| Compound | Symmetry | Case | Theory | Remark | Result | observed |
|---|---|---|---|---|---|---|
| KMnF₃ (potassium manganese fluoride) | P4/mmm | - | DFT-PBEsol | - | net magnetization 0.00 μB per atom | - |
| Pt1 Se4 Zr1 | P-3m1 | -1% uniaxial deformation along [11-20] | PBE+D3(BJ) | - | mean transverse strain ε_trans 0.269 % | - |
| ordered NaCl₀.₇₅Br₀.₂₅ | P4/mmm | - | DFT-PBEsol | - | electron band mass 0.34 mₑ | - |
| ordered Mo₀.₂₅W₀.₇₅Se₂ | - | free-standing 2D crystal, strained +3% along both in-plane axes | GFN1-xTB (tight binding) | - | calculated E_g^dir 1.447 eV | - |
| zinc-blende ZnSe | F-43m | -4.5% biaxial strain in the (001) plane | HSE06@PBE | - | calculated E_g^dir 2.132 eV | unstrained ZnSe (sphalerite, F-43m): band gap 2.58 eV (at Γ) |
| Ba3 Bi4 Cr8 | P6₃mc | - | DFT-PBE | - | atomic volume 24.7 Å3/atom | - |
| ordered W₀.₅Mo₀.₅N | P3m1 | (0001) biaxial strain, ε = +0.75% | DFT-PBE | - | lattice strain perpendicular to the (0001) planes -0.463 % | - |
| ordered In₀.₅Ga₀.₅As₀.₅P₀.₅ | Pmm2 | - | TPSS | - | calculated band gap E_g 0.28 eV | - |
| Li2 O6 Sb1 Ta1 | R3 | pressure: 6 GPa | HSE06@PBE | - | calculated E_g^dir 5.323 eV | - |
| C1 Ge1 Si2 | R3m | (0001) biaxial strain, ε = -1.6% | DFT-PBE | - | electronic density of states near the Fermi level (within about 0.2 eV) 0.227 states/eV per atom; mean in-plane normal stress in the tension-positive convention -0.736 GPa | - |
| As4 Ba8 H2 O1 | I4/mmm | - | DFT-PBE | - | calculated E_g^dir 0.756 eV | - |
| γ-titanium monohydride | P4₂/mmc | - | DFT-PBE | - | unit cell dimension a 2.949 angstrom; unit cell dimension c 4.597 angstrom; mass density 4.061 g/cm3; ⟨d_NN⟩ 1.869 angstrom | - |
| ordered In₀.₅Ga₀.₅Se | P3m1 | (0001) plane strained biaxially by +1.5%, remaining dimensions unchanged | optB88-vdW | - | calculated band gap E_g 0.31 eV | - |
| δ-Pd₂Al₃ | - | (11-20) biaxial strain, ε = -3% | DFT-PBEsol | - | unit cell dimension a 4.132 angstrom; unit cell dimension c 5.009 angstrom; mass density 6.418 g/cm3; ⟨d_NN⟩ 2.458 angstrom; min. Pd–1NN distance 2.453 angstrom; largest Pd–ligand distance in the first coordination shell 2.902 angstrom | unstrained Pd2Al3 (P-3m1): density 6.132 g/cm³ (X-ray); unstrained Pd2Al3 (hexagonal, P-3m1): a = 4.216, c = 5.166 Å (X-ray diffraction) |
| Zr3Ge3N8 | R3 | -1% biaxial strain in the (0001) plane | GLLB-SC | doubtful | directional harmonic mean hole mass ⟨1/m_h*⟩⁻¹ 2.715 mₑ | - |
| As2 Cd2 Sr1 | P-3m1 | +2% uniaxial deformation along [1-100] | r2SCANh | - | calculated band gap E_g 1.14 eV | - |
| Bi1 K2 S6 Ta1 | P4/mmm | - | DFT (LDA) | - | ΔE_f -0.67 eV per atom | - |
| As3 Rb1 Zn4 | P4/mmm | (001) biaxial strain, ε = -0.75% | DFT-PBE | without LO-TO splitting | highest-frequency Γ mode without LO–TO splitting 220 cm^-1 | - |
| Bi1 O2 Rb1 | R-3m | - | DFT-PBEsol | - | calculated E_g^dir 1.573 eV | - |
| ordered ZnS₀.₅Se₀.₅ | P3m1 | (0001) biaxial strain, ε = +2.4% | DFT-PBEsol | - | unit cell dimension a 3.979 angstrom; unit cell dimension c 18.80 angstrom; mass density 4.672 g/cm3; ⟨d_NN⟩ 2.376 angstrom; min. Zn–1NN distance 2.323 angstrom; largest Zn–ligand distance in the first coordination shell 2.454 angstrom | - |
| Hf1 Pt1 S4 | P2/m | (100) biaxial strain, ε = +1.2% | GW (G0W0@LDA) | doubtful: the step to a band edge, which was taken from another method's bands, may not hold here | calculated band gap E_g 1.31 eV | - |
| Co1 Fe2 Ni1 | Fm-3m | - | vdW-DF-cx | - | net magnetization 1.96 μB per atom | - |
| Fe2 Pd3 Pt3 | P4mm | - | EAM (force field) | - | elastic stiffness coefficient c44 95.68 GPa; Poisson's ratio ν_H in the Hill approximation 0.361; longitudinal sound velocity v_l (polycrystalline) 4.622 km/s; transverse sound velocity v_t of the polycrystalline aggregate 2.153 km/s; elastic Debye temperature θ_D 300.3 K | - |
| Hg3 Mg3 S5 Se1 | P3m1 | - | DFT-PBEsol | - | ΔE_f -0.79 eV per atom | - |
| orthorhombic perovskite strontium stannate | Pnma | +2% uniaxial deformation along [010] | MACE-MPA-0 (machine-learned potential) | - | energy relative to the unstrained structure 3.087 meV atom⁻¹; longitudinal stress in uniaxial tension (+) or compression (−) 3.532 GPa | - |
| As2 Ba1 Hg1 Sr1 | P3m1 | - | DFT-PBE | - | atomic volume 32.4 Å3/atom | - |
| Nb1 Se3 Te1 Ti1 | P3m1 | (0001) biaxial strain, ε = -1.5% | r2SCAN+rVV10 | - | atomic volume 22.8 Å3/atom | - |
| HgZn2SeTe2 | I-4m2 | - | PET-OMat-S (machine-learned potential) | - | bulk modulus K 42 GPa | - |
| NbRh3 | Pm-3m | at 7.5 GPa | DFT-PBE | - | electronic density of states near the Fermi level (within about 0.2 eV) 0.570 states/eV per atom; mean carrier speed at the Fermi energy 5.230 10⁵ m/s | - |
| Ge1 Mn2 Ni4 Zn1 | C2/m | +2.4% uniaxial deformation along [001] | WC | - | electronic density of states near the Fermi level (within about 0.2 eV) 0.534 states/eV per atom; spin polarization P close to the Fermi level -7.25 %; maximum local spin moment 3.162 μ_B | - |
| InAs (indium arsenide) | - | (111) biaxial strain, ε = +1.2% | GFN1-xTB (tight binding) | - | atomic volume 28.5 Å3/atom | unstrained InAs (F-43m): volume 27.79 Å³/atom (diffraction) |
| MoSi₂ (molybdenum disilicide) | Fm-3m | - | DFT-PBEsol | - | electronic density of states near the Fermi level (within about 0.2 eV) 0.758 states/eV per atom; mean carrier speed at the Fermi energy 4.455 10⁵ m/s; ΔE relative to P6222 864.2 meV atom⁻¹ | - |